Computed values

1. trigonal TiS2 (titanium disulphide) [P-3m1, trigonal]: DFT (LDA) volume 17.3 Å³ per atom [experimental value: volume = 18.96 Å³/atom (diffraction)]